First-principles data

crystal & space group & system & theory & remark & result & measured \\
\hline
MnFe$_2$Co & #71 & - & DFT-r2SCAN & - & N(E) within ~0.2 eV of E$_F$ 0.757 states/eV per atom; mean Fermi speed 3.378 10⁵ m/s; DOS spin polarization near E$_F$ 18.78 %; largest single-site spin moment (m$_{max}$) 2.942 μ_B & - \\
BaCaTi$_2$O$_6$ & #99 & +2% (001) biaxial strain & rigid-ion Morse (force field) & doubtful & energy relative to the unstrained structure 7.189 meV per atom; average in-plane stress (tensile positive) 4.614 GPa & - \\
GaN & #194 & - & GW (G0W0@LDA) & - & calculated minimum vertical band gap 2.201 eV & GaN (P63mc): band gap 3.39 eV (bulk) \\
CoVSi$_2$ & #4 & - & MACE-MPA-0 (machine-learned potential) & - & bulk elastic modulus 190 GPa & - \\
TaNbCo6 & P4/mmm & -2.4% biaxial strain in the (100) plane & DFT-PBE & - & N(E) within ~0.2 eV of E$_F$ 1.029 states/eV per atom; energy relative to the unstrained structure 18.50 meV per atom; average in-plane stress (tensile positive) -10.30 GPa & - \\
FeSe & #129 & - & PET-OMat-S (machine-learned potential) & doubtful: it includes the strain energy of another functional's geometry & formation energy -0.3 eV per atom & formation enthalpy -69 kJ/mol (298 K) \\
Si$_2$GeSn & #160 & +1.5% (10-10) biaxial strain & DFT-PBE & - & cell parameter along the c axis 20.64 angstrom; ρ 4.055 g/cc; mean distance to the closest neighbouring atom 2.491 angstrom; minimum distance from Ge to its nearest neighbors 2.446 angstrom; first-shell Ge bond distance (max.) 2.607 angstrom; ε$_⊥$ (normal to the (10-10) plane) -0.901 % & - \\
Ga$_4$PAs$_2$Sb & #25 & - & DFT-PBEsol & - & formation energy -0.3 eV per atom & - \\
MgZn3O4 & Pmm2 & -1.5% biaxial strain in the (001) plane & MACE-MPA-0+D3(BJ) (machine-learned potential) & - & average volume per atom 12 Å³/atom & - \\
Co$_6$PdNi & #6 & - & DFT-PBE & - & N(E) within ~0.2 eV of E$_F$ 1.093 states/eV per atom; DOS spin polarization near E$_F$ -73.71 %; largest single-site spin moment (m$_{max}$) 1.739 μ_B & - \\
β-GeBr$_4$ & - & - & r²SCAN+D3(BJ) & - & unit-cell parameter a 10.13 angstrom; unit cell dimension b 6.744 angstrom; cell parameter along the c axis 10.25 angstrom; ρ 3.807 g/cc; mean distance to the closest neighbouring atom 2.281 angstrom; lattice angle β of the conventional cell 102.2 deg & a = 10.183, b = 6.779, c = 10.292 Å (single crystal, 93 K, single-crystal X-ray diffraction, on the paper's own axes) \\
Ca$_2$ZrSnO$_6$ & #123 & - & DFT-PBE & - & calculated minimum vertical band gap 2.914 eV & - \\
Si$_2$GeO$_6$ & #5 & -2% (001) biaxial strain & DFT-PBEsol & - & electron effective mass m* 0.52 m_e & - \\
Y2InN3 & P-3m1 & - & DFT-PBE & - & bulk elastic modulus 157 GPa & - \\
RbFeTe$_2$ & #15 & - & PET-OMat-S (machine-learned potential) & - & softest optical mode frequency at q = 0 (negative if unstable) 33.89 cm^-1 & - \\
Hf$_3$ZrSe$_8$ & #12 & +2% (100) biaxial strain & r²SCAN+D3(BJ) & - & unit-cell parameter a 12.27 angstrom; unit cell dimension b 7.661 angstrom; cell parameter along the c axis 6.630 angstrom; ρ 6.707 g/cc; mean distance to the closest neighbouring atom 2.680 angstrom; minimum distance from Hf to its nearest neighbors 2.677 angstrom & - \\
3R-MoS$_2$ & #160 & - & GFN1-xTB (tight binding) & doubtful: it relaxed to a cell whose proportions differ from the given one's by over 8% & average volume per atom 18 Å³/atom & volume 17.68 Å³/atom (diffraction) \\
Hf2TiSiO8 & I-4m2 & +1.2% shear strain between [110] and [001] & DFT-PBEsol & - & ε$_s$ 17 & - \\
α-NaS & P-62m & +2.4% biaxial strain in the (0001) plane, other dimensions held & DFT-PBEsol & - & electron effective mass m* 0.37 m_e & - \\
PtSSe & - & sheet, +0.8% biaxial strain in its plane & DFT-PBEsol & without LO-TO splitting & ω$_{max}$(Γ) 317 cm^-1 & - \\
Ti$_3$Pb & #194 & +1.2% (0001) biaxial strain & DFT-r2SCAN & - & unit-cell parameter a 6.027 angstrom; cell parameter along the c axis 4.762 angstrom; ρ 7.776 g/cc; mean distance to the closest neighbouring atom 2.930 angstrom; minimum distance from Ti to its nearest neighbors 2.913 angstrom; first-shell Ti bond distance (max.) 3.115 angstrom & - \\
tetradymite-type Sb$_2$SeTe$_2$ & #166 & -0.8% (0001) biaxial strain & PET-OMAD-S+D3(BJ) (machine-learned potential) & - & softest optical mode frequency at q = 0 (negative if unstable) 52.49 cm^-1 & - \\
CdAuP$_3$ & #12 & -3% biaxial strain in (010), no Poisson relaxation & WC & - & electronic DOS g(E$_F$) 0.233 states/eV per atom; energy relative to the unstrained structure 18.80 meV per atom; average in-plane stress (tensile positive) -5.471 GPa & - \\
CoCu & #59 & - & DFT-PBE & - & N(E) within ~0.2 eV of E$_F$ 0.872 states/eV per atom; DOS spin polarization near E$_F$ -59.79 %; largest single-site spin moment (m$_{max}$) 1.543 μ_B & - \\